{"compound": "AgCuIn2Se4", "space_group": "I-4", "method": "r2SCAN+rVV10", "compression modulus [GPa]": 60}
{"compound": "(001)-oriented NbGeSb surface", "space_group": "P4/nmm", "method": "the study of adsorption in HSE06+D4 (starting from r2SCAN's structures)", "HSE06-D4 Ead of H [eV]": 0.09}
{"compound": "NbBO₄", "space_group": "I4₁/amd", "method": "r2SCAN", "D_calc [g/cm3]": 5.23, "decomposition energy ΔEd (compound minus competing phases) [meV per atom]": -46, "cohesive energy (E_coh) [eV/atom]": 6.76, "expt.": "density 5.27 g/cm³ (zircon type, X-ray density)"}
{"compound": "skutterudite CoAs₃", "system": "silver interstitial (Agᵢ)", "method": "the study of a defect (r2SCAN, against HSE06's band edges)", "E_form (mid-gap Fermi level, growth conditions favoring the defect) [eV]": 2.00, "interstitial E_f at EF = Eg/2 (elemental chemical potential) [eV]": 2.00}
{"compound": "tetragonal BaTiO₃", "space_group": "P4mm", "method": "r2SCAN", "O vacancy formation energy E_vac at the surface [eV]": 5.24}
{"compound": "2H-BaNiO3", "space_group": "P63/mmc", "method": "HSE06", "theoretical lowest direct bandgap [eV]": 3.25}
{"compound": "HfTiO₄", "space_group": "P-1", "system": "magnesium interstitial (Mgᵢ)", "method": "the study of a defect (r2SCAN, against HSE06's band edges, with one trapped carrier's self-interaction removed)", "E_form (mid-gap Fermi level, growth conditions favoring the defect) [eV]": -0.18, "interstitial E_f at EF = Eg/2 (elemental chemical potential) [eV]": -2.46}
{"compound": "TiSnSb", "space_group": "Fddd", "method": "PBEsol", "total magnetic moment per atom [Bohr magnetons per atom]": 0.0}
{"compound": "(210)-oriented Sc₄Mn₄Si₇ surface", "space_group": "I4/mmm", "method": "r2SCAN", "γ_surf [J/m2]": 1.9}
{"compound": "BiZnO3", "space_group": "R3", "method": "r2SCAN", "atomic volume [Å^3/atom]": 13}
{"compound": "La₄Ir₂Cl", "space_group": "R-3m", "method": "r2SCAN+D4", "D_calc [g/cm3]": 7.46, "decomposition energy ΔEd (compound minus competing phases) [meV per atom]": 23, "total DOS at the Fermi energy [per eV per atom]": 0.60}
{"compound": "CuGe₆₄Cl", "space_group": "R3m", "system": "spin-paired calculation", "method": "r2SCAN", "heat of formation [eV/atom]": 0.1}
{"compound": "MgZn₃Se₄", "space_group": "I-42m", "method": "HSE06", "theoretical lowest direct bandgap [eV]": 2.69, "theoretical E_gap with SO coupling [eV]": 2.55}
{"compound": "Cu3PSe2S2", "space_group": "Pmn21", "method": "r2SCAN with spin-orbit coupling", "conduction-band-edge spin splitting calculated with r²SCAN [meV]": 0.000, "r2SCAN k-linear spin-splitting coefficient at the CBM [eV Å]": 0.13, "Rashba-like share of the spin pattern at the bottom of the conduction band (r2SCAN meta-GGA) [%]": 96, "proportion of conduction band edge spin polarization along one axis, r2SCAN meta-GGA [%]": 71, "overall single-axis fraction of the CBM spin texture (r2SCAN) [%]": 70, "valley splitting Δv of the valence band edge at the r²SCAN level [meV]": 0.000}
{"compound": "Ir2NiSi", "space_group": "I4/mcm", "method": "r2SCAN", "total magnetic moment per atom [Bohr magnetons per atom]": 0.1}
{"compound": "(11-20)-oriented Ni₃Pt₄ surface", "space_group": "R3", "method": "r2SCAN", "γ_surf [J/m2]": 1.9}
{"compound": "Li2ZnGeTe4", "space_group": "I-4", "method": "HSE06+D3", "total magnetic moment per atom [Bohr magnetons per atom]": 0.0}
{"compound": "LaVO₄", "space_group": "P2₁/c", "method": "r2SCAN", "theoretical band gap Eg [eV]": 3.9, "expt.": "optical gap 3.4 eV (roughly, from a Tauc plot that assumes an indirect gap, at room temperature, by diffuse reflectance, on a polycrystal)"}
{"compound": "Sc4Si2N", "space_group": "I4/mmm", "method": "r2SCAN", "atomic volume [Å^3/atom]": 18}
{"compound": "RhHf₇Zr₈O₃₂", "space_group": "P1", "method": "r2SCAN", "shear modulus μ [GPa]": 102, "tensile modulus [GPa]": 260}
{"compound": "(001)-oriented La₂C₂F surface", "space_group": "C2/m", "method": "r2SCAN", "γ_surf [J/m2]": 0.5}
{"compound": "SrAg₅In₇", "space_group": "Imm2", "method": "r2SCAN+rVV10", "total magnetic moment per atom [Bohr magnetons per atom]": 0.0}
{"compound": "Sc₆TeO₁₂", "space_group": "R-3", "method": "r2SCAN", "D_calc [g/cm3]": 4.53, "decomposition energy ΔEd (compound minus competing phases) [meV per atom]": -23, "cohesive energy (E_coh) [eV/atom]": 6.52}
{"compound": "Y₂Mo₃O₁₂", "space_group": "C2/c", "method": "r2SCAN", "heat of formation [eV/atom]": -2.7}
{"compound": "Mn3Pd5", "space_group": "Cmmm", "method": "r2SCAN", "mean energy for a set of vacant lattice sites [eV]": 1.43}
{"compound": "NiTeO3", "space_group": "Pnma", "system": "(001) surface", "method": "the study of adsorption in HSE06 (starting from r2SCAN's structures)", "DFT-HSE06 adsorption energy of atomic hydrogen [eV]": 0.69}
{"compound": "Ca3Ti2O7", "space_group": "Cmc21", "system": "(100) surface", "method": "r2SCAN", "remark": "with the H2O split", "cation-site H₂O adsorption energy [eV]": -1.58, "cation-site adsorption energy of CO relative to that of H₂O [eV]": 1.28}
{"compound": "Zr₃Al₂", "space_group": "P4₂/mnm", "method": "r2SCAN+rVV10", "compression modulus [GPa]": 113}
{"compound": "Hg7In32MoSe24", "space_group": "P1", "system": "(10-1) surface", "method": "r2SCAN+rVV10", "γ_surf [J/m2]": 0.4}
{"compound": "(11-21)-oriented YMgAl surface", "space_group": "P-62m", "method": "RPBE", "E_ads(H) from RPBE [eV]": -0.76}
{"compound": "MgAl₂O₄", "space_group": "Imma", "method": "r2SCAN", "D_calc [g/cm3]": 3.60, "decomposition energy ΔEd (compound minus competing phases) [meV per atom]": 54, "cohesive energy (E_coh) [eV/atom]": 6.09, "expt.": "MgAl2O4 (Fd-3m): cohesive energy 6.101 eV per atom; MgAl2O4 (spinel, Fd-3m): density 3.58 g/cm³ (transparent ceramic)"}
{"compound": "BaCaSi", "space_group": "Pnma", "method": "r2SCAN", "theoretical band gap Eg [eV]": 0.5}